Simulation summary

r²SCAN predicts that P substituting for N in ScZrN [P3m1] (1 in 9) has a lattice parameter a of 3.298 angstrom, a unit-cell parameter c of 5.372 angstrom, a ⟨d⟩ from the doped site to its 6 NNs of 2.469 angstrom and a relative change in volume per atom of 3.512 %.
As measured, Ca3SiO (Imma) has a = 6.668, b = 9.43, c = 6.668 Å (single crystal, 295 K, single-crystal XRD, on the paper's own axes). r²SCAN predicts that Ca3SiO [Imma] has a lattice parameter a of 6.651 angstrom, a lattice constant b of 9.409 angstrom, a unit-cell parameter c of 6.676 angstrom, a density of 2.613 g cm⁻³, a ⟨dNN⟩ of 2.509 angstrom and an average distance between O and its 6 nearest neighbours of 2.364 angstrom.
r²SCAN gives MoTiHf2N2 [Amm2] a lattice parameter a of 3.159 angstrom, a lattice constant b of 7.484 angstrom and a unit-cell parameter c of 6.963 angstrom.
r²SCAN gives Al2Ga5InN8 [P-42m] a lattice parameter a of 4.531 angstrom and a unit-cell parameter c of 9.038 angstrom.
r²SCAN predicts that Al2NbTi5C4 [P-3m1] has a lattice parameter a of 3.088 angstrom and a unit-cell parameter c of 18.68 angstrom.
r²SCAN gives In substituting for Cd (site 1 of 2) in Ba2Cd2Sb3 [C2/m] (1 in 8) a lattice parameter a of 18.16 angstrom, a lattice constant b of 4.902 angstrom, a unit-cell parameter c of 13.58 angstrom, a ⟨d⟩ from the doped site to its 4 NNs of 2.935 angstrom and a relative change in volume per atom of 0.536 %.
r²SCAN gives a Cl atom occupying a S lattice site in Nb5S4 [I4/m] (substituted fraction x = 1/12) a lattice parameter a of 9.691 angstrom, a unit-cell parameter c of 3.320 angstrom, a ⟨d⟩ from the doped site to its 6 NNs of 2.898 angstrom and a relative change in volume per atom of 0.165 %.
r²SCAN predicts that a Zr atom occupying a Hf lattice site in HfTi2CN2 [P-3m1] (12.5% Zr substitution) has a lattice parameter a of 3.103 angstrom, a unit-cell parameter c of 15.10 angstrom, a ⟨d⟩ from the doped site to its 6 NNs of 2.265 angstrom and a relative change in volume per atom of 0.192 %.
r²SCAN predicts that a Fe atom occupying an Ir lattice site in SnRhIrHf [I-4m2] (20% Fe substitution) has a lattice parameter a of 4.234 angstrom, a unit-cell parameter c of 7.405 angstrom, a ⟨d⟩ from the doped site to its 12 NNs of 2.844 angstrom and a relative change in volume per atom of -1.155 %.
rVV10 gives a N atom occupying an O lattice site (site 3 of 3) in V2O5 (vanadium pentoxide) [P2_1/c] (10% N substitution) (remark: doubtful) a lattice parameter a of 5.099 angstrom, a unit-cell parameter c of 8.117 angstrom and a relative change in volume per atom of 5.009 %.
HSE06 gives CdPb4Se3Te2 [C2/m] a lattice parameter a of 7.607 angstrom, a lattice constant b of 4.391 angstrom, a unit-cell parameter c of 18.11 angstrom, a density of 7.949 g cm⁻³, a ⟨dNN⟩ of 3.064 angstrom and an average distance between Se and its 6 nearest neighbours of 3.037 angstrom.
PBEsol predicts that a Ga atom occupying a Zn lattice site in ZnFeLa2C [P4/mmm] (substituted fraction x = 1/6) (remark: doubtful) has a lattice parameter a of 5.267 angstrom, a unit-cell parameter c of 3.650 angstrom, a ⟨d⟩ from the doped site to its 8 NNs of 3.207 angstrom and a relative change in volume per atom of 0.515 %.
Measurements on Rb2SeCl6 (Fm-3m) find a = 10 Å (K2PtCl6 type (J1_1)). r²SCAN gives Rb2SeCl6 [Fm-3m] a lattice parameter a of 10.08 angstrom.
PBEsol predicts that a Cl atom occupying a Se lattice site (site 3 of 3) in GaIn6Te4Se3 [Cm] (substituted fraction x = 1/9) has a lattice parameter a of 7.358 angstrom, a lattice constant b of 4.263 angstrom, a unit-cell parameter c of 24.04 angstrom, a ⟨d⟩ from the doped site to its 6 NNs of 3.017 angstrom and a relative change in volume per atom of 0.858 %.
r²SCAN gives AgW4 [I4/m] a lattice parameter a of 7.117 angstrom and a unit-cell parameter c of 3.193 angstrom.
r²SCAN predicts that IrV3 [Fm-3m] has a lattice parameter a of 5.967 angstrom, a density of 10.79 g cm⁻³, a ⟨dNN⟩ of 2.584 angstrom and a shortest interatomic distance of 2.584 angstrom.
r²SCAN gives SrFe2NAs [Cmcm] a lattice parameter a of 3.900 angstrom, a lattice constant b of 10.61 angstrom and a unit-cell parameter c of 6.822 angstrom.
r²SCAN gives a Sb atom occupying a Te lattice site (site 6 of 6) in Zn2Cd5STe6 [P1] (substituted fraction x = 1/12) a lattice parameter a of 4.436 angstrom, a lattice constant b of 7.705 angstrom, a unit-cell parameter c of 13.58 angstrom, a ⟨d⟩ from the doped site to its 4 NNs of 2.690 angstrom and a relative change in volume per atom of -0.237 %.
r²SCAN predicts that a Pb atom occupying a Sb lattice site in Sr4SbTe3 [Pm-3m] (substituted fraction x = 1/4) has a lattice parameter a of 6.724 angstrom, a ⟨d⟩ from the doped site to its 6 NNs of 3.537 angstrom and a relative change in volume per atom of 0.530 %.
r²SCAN gives a W atom occupying a Zr lattice site in ZrS (zirconium monosulfide) [P4/nmm] (5% W substitution) a lattice parameter a of 3.585 angstrom, a unit-cell parameter c of 5.665 angstrom, a ⟨d⟩ from the doped site to its 6 NNs of 2.641 angstrom and a relative change in volume per atom of 1.031 %.
r²SCAN predicts that a Ga atom occupying a Sn lattice site in SnZnCu4 [F-43m] (substituted fraction x = 1/4) has a lattice parameter a of 6.880 angstrom, a ⟨d⟩ from the doped site to its 16 NNs of 2.827 angstrom and a relative change in volume per atom of -1.337 %.
HSE06 predicts that a Zr atom occupying a Sn lattice site in rhombohedral cadmium metastannate (12.5% Zr substitution) has a lattice parameter a of 5.474 angstrom, a unit-cell parameter c of 15.06 angstrom, a ⟨d⟩ from the doped site to its 6 NNs of 2.107 angstrom and a relative change in volume per atom of 0.312 %.
r²SCAN+D3(BJ) predicts that Mo substituting for W (next to 2 S and 4 Se) in TaW3S5Se3 [Pm] (1 in 6) has a lattice parameter a of 5.641 angstrom, a lattice constant b of 3.259 angstrom, a unit-cell parameter c of 12.58 angstrom, a ⟨d⟩ from the doped site to its 6 NNs of 2.486 angstrom and a relative change in volume per atom of -0.102 %.
r²SCAN predicts that Cu substituting for Co in Rh2CoSb [I4/mmm] (1 in 8) has a lattice parameter a of 4.043 angstrom, a unit-cell parameter c of 7.142 angstrom, a ⟨d⟩ from the doped site to its 12 NNs of 2.762 angstrom and a relative change in volume per atom of 0.168 %.